First-principles data

RbCuGeF6 (space group P312) / PET-MAD-S 1.6 (machine-learned potential) / bulk modulus 32 GPa
CH7N7O4 (space group Pc), +0.75% biaxial strain in the (001) plane / r2SCAN+D4 / volume 9.0 Å³/atom; vs lab value: unstrained CH7N7O4 (Pc): volume = 9.59 Å³/atom (293 K, diffraction)
Sc2Si4O11 (space group P-1), at 3 GPa / r2SCAN+D3(BJ) / volume 13.6 Å³/atom
rhombohedral Cd2Mg5S7 (space group R3m) / HSE06 hybrid DFT (remark: doubtful: it includes the strain energy of another functional's geometry) / formation energy -1.32 eV/atom
monoclinic Sr2Mo2CP2 (space group C2/m) / MS-B86bl (remark: doubtful: it includes the strain energy of another functional's geometry) / formation energy -0.52 eV/atom
cubic CuSbF6 (space group Fm-3m) / DFT-LDA / net magnetic moment 0.00 μB/atom
orthorhombic Zr3Ta3Ir2 (space group Pmm2) / PET-MAD-S 1.6 (machine-learned potential) / formation energy -0.43 eV/atom
orthorhombic AuSi4 (space group Ccce) / HSE03 (remark: doubtful: the k-mesh, or the interpolation on it, may be too coarse) / density of states within about 0.2 eV of the Fermi level 0.333 states/eV per atom
orthorhombic Sc5Ir6Al (space group Immm) / DFT (PBEsol) / density of states within about 0.4 eV of the Fermi level 0.259 states/eV per atom / shear modulus (Hill average) 87.72 GPa / Young's modulus (Hill average) 228.5 GPa / Poisson's ratio (Hill average) 0.302 / longitudinal speed of sound in a polycrystal 5.002 km/s / transverse speed of sound in a polycrystal 2.662 km/s
hexagonal SiS2 (space group P6_3/mmc) / r2SCAN+D3(BJ) / onset of strong absorption (10 per μm) 2.141 eV / reflectance at 589 nm 27.89 % / refractive index at 589 nm 3.172 / extinction coefficient at 589 nm 0.434 / refractive index at 193 nm 3.304 / extinction coefficient at 193 nm 2.478
trigonal SrPb2Te3 (space group P-3m1) / r2SCAN+rVV10 / hole mass (harmonic mean over directions) 0.251 m_e
rhombohedral WMoO6 (space group R3m), under biaxial strain of -0.5% in the (0001) plane / vdW-DF-C09 / mean electron effective mass 0.83 m_e
tetragonal Ca2LiGa3Al4 (space group P-4m2), constrained to the Ca2CuGa3Al4 lattice / PET-OMat-S (machine-learned potential) / elastic constant C44 37.55 GPa / Poisson's ratio (Hill average) 0.245 / longitudinal speed of sound in a polycrystal 5.575 km/s / transverse speed of sound in a polycrystal 3.238 km/s / elastic Debye temperature 396.2 K
monoclinic Na2GeBr3Cl2I (space group Cm) / PET-OMat-S (machine-learned potential) (remark: without LO-TO splitting) / highest zone-center phonon frequency 251 cm-1
rhombohedral Sc4NiPd2Zn (space group R-3m) / DFT-LDA / density of states within about 0.2 eV of the Fermi level 0.776 states/eV per atom
cubic MnTaMoIr (space group F-43m) / PET-OMat-S (machine-learned potential) / volume 15.3 Å³/atom
AuCu2GaS4 (space group I-42m), +2% biaxial strain in the (001) plane / DFT (PBEsol) / reflectance at 589 nm 5.923 % / refractive index at 589 nm 1.588 / extinction coefficient at 589 nm 0.232 / refractive index at 193 nm 2.203 / extinction coefficient at 193 nm 1.437
rhombohedral Co5PdNi2 (space group R3m) / SevenNet-l3i5 (machine-learned potential) / shear modulus (Hill average) 70.76 GPa / Young's modulus (Hill average) 187.0 GPa / elastic constant C11 320.0 GPa / elastic constant C12 141.2 GPa / elastic constant C13 86.50 GPa / elastic constant C33 310.8 GPa
rhombohedral Ag6SO6 (space group R-3) / evGW0@PBEsol / calculated band gap 0.88 eV
monoclinic Y4N2STe2 (space group C2/m) / SG4 / hole mass (harmonic mean over directions) 0.339 m_e
rhombohedral Nb4W2RhCu (space group R-3m) / r2SCAN meta-GGA / density 11.55 g/cm³ / mean distance to the nearest neighbour 2.748 Å / lattice constant a 4.515 Å / lattice constant c 22.12 Å / mean distance from the Rh site to its 8 nearest neighbours 2.772 Å
LiYbSe2 (space group R-3m) / HSE06 hybrid DFT (remark: 4f levels left out) / calculated smallest direct gap 3.874 eV / hole mass (harmonic mean over directions) 0.628 m_e / shear modulus (Hill average) 29.09 GPa / Young's modulus (Hill average) 72.10 GPa / elastic constant C11 107.0 GPa / elastic constant C12 27.72 GPa
tetragonal RhAu3Cu4 (space group I4/mmm) / MACE-MPA-0 (machine-learned potential) / bulk modulus 141 GPa
tetragonal Ba5As2OTe (space group P4/mmm), constrained to the Ba5Sb2OTe lattice / HSE06 hybrid DFT / mean distance to the nearest neighbour 3.112 Å / mean distance from the As site to its 9 nearest neighbours 3.679 Å